{"formula": "copper nickel oxide (Cu6Ni2O7)", "sg": "Fm-3m", "xc": "r2SCAN", "formation energy from the elements [eV per atom]": -0.66}
{"formula": "monoclinic As2Se3", "sg": "P21/c", "xc": "r2SCAN+D4", "formation energy from the elements [eV per atom]": -0.14, "experiment": "formation enthalpy -85.9 kJ/mol (at 298 K, by fluorine combustion calorimetry)"}
{"formula": "HgOS", "sg": "P21", "xc": "r2SCAN+rVV10", "formation energy from the elements [eV per atom]": -0.69}
{"formula": "PbBi2Sc2SnO12", "sg": "Cmm2", "xc": "r2SCAN+rVV10", "formation energy from the elements [eV per atom]": -1.96}
{"formula": "WAs2O7", "sg": "P1", "xc": "r2SCAN+U", "formation energy from the elements [eV per atom]": -1.60}
{"formula": "tantalum molybdenum boride (TaMoB2)", "sg": "Amm2", "xc": "r2SCAN", "formation energy from the elements [eV per atom]": -0.71}
{"formula": "intermetallic SrCu2Ga", "sg": "R-3m", "xc": "r2SCAN", "formation energy from the elements [eV per atom]": -0.28}
{"formula": "intermetallic CsPt4Al4", "sg": "I422", "xc": "r2SCAN", "formation energy from the elements [eV per atom]": -0.75}
{"formula": "Li4ZnTeO6", "sg": "C2/m", "xc": "HSE06", "formation energy from the elements [eV per atom]": -1.74}
{"formula": "DyTaO4", "sg": "P2/c", "xc": "r2SCAN", "formation energy from the elements [eV per atom]": -3.59}
{"formula": "strontium ruthenium germanide (SrRuGe)", "sg": "P4/nmm", "xc": "r2SCAN+rVV10", "formation energy from the elements [eV per atom]": -0.52}
{"formula": "lutetium indium zirconium nitride (Lu27In7ZrN35)", "sg": "R3", "xc": "r2SCAN", "formation energy from the elements [eV per atom]": -1.63}
{"formula": "cobalt gallium germanide (Co3Ga2Ge2)", "sg": "R-3m", "xc": "r2SCAN", "formation energy from the elements [eV per atom]": -0.07}
{"formula": "double perovskite Ca2AlTaO6", "xc": "r2SCAN", "formation energy from the elements [eV per atom]": -3.38}
{"formula": "TaWB2", "sg": "C2/m", "xc": "PBEsol", "formation energy from the elements [eV per atom]": -0.65}
{"formula": "W3Mo3C4", "sg": "P63cm", "case": "no spin", "xc": "r2SCAN", "formation energy from the elements [eV per atom]": 0.07}
{"formula": "TlIn(BO3)2", "sg": "R-3", "xc": "r2SCAN+rVV10", "formation energy from the elements [eV per atom]": -2.05}
{"formula": "ZnAl3GeN5", "sg": "P1", "xc": "r2SCAN", "formation energy from the elements [eV per atom]": -1.09}
{"formula": "AuBe5-type ZrCu5", "xc": "r2SCAN", "formation energy from the elements [eV per atom]": -0.14}
{"formula": "ruthenium aluminum silicide (Ru2AlSi2)", "sg": "I4/mmm", "xc": "r2SCAN", "formation energy from the elements [eV per atom]": -0.66}
{"formula": "CoNi4Be5", "sg": "R-3m", "xc": "r2SCAN", "formation energy from the elements [eV per atom]": -0.43}
{"formula": "2H-BaMnO3", "sg": "P63/mmc", "xc": "r2SCAN", "formation energy from the elements [eV per atom]": -2.62}
{"formula": "Gd16AgCu15O48", "sg": "C2/m", "xc": "HSE06", "formation energy from the elements [eV per atom]": -1.91}
{"formula": "potassium manganese zinc arsenide (KMnZnAs2)", "sg": "I-4m2", "xc": "r2SCAN", "formation energy from the elements [eV per atom]": -0.55}
{"formula": "Ca4As2Se", "sg": "I-42d", "xc": "r2SCAN", "formation energy from the elements [eV per atom]": -1.65}
{"formula": "titanium molybdenum nitride (Ti11Mo5N15)", "sg": "I4mm", "xc": "r2SCAN", "formation energy from the elements [eV per atom]": -1.49}
{"formula": "ZnGeN2", "sg": "C222", "xc": "HSE06", "formation energy from the elements [eV per atom]": -0.23}
{"formula": "NaCo4GeO10", "sg": "C2/m", "xc": "r2SCAN", "formation energy from the elements [eV per atom]": -1.34}
{"formula": "Cu2BeSiTeSe3", "sg": "Pc", "xc": "HSE06", "formation energy from the elements [eV per atom]": -0.48}
{"formula": "intermetallic BaNi8Al10", "sg": "P4/mmm", "xc": "r2SCAN", "formation energy from the elements [eV per atom]": -0.53}
{"formula": "intermetallic Y3Ni", "sg": "Cmcm", "case": "spin-paired calculation", "xc": "r2SCAN", "formation energy from the elements [eV per atom]": -0.16}
{"formula": "intermetallic ZrAl", "sg": "P63/mmc", "xc": "r2SCAN", "formation energy from the elements [eV per atom]": -0.54, "experiment": "ZrAl (Cmcm): formation enthalpy -106 kJ/mol (Knudsen effusion)"}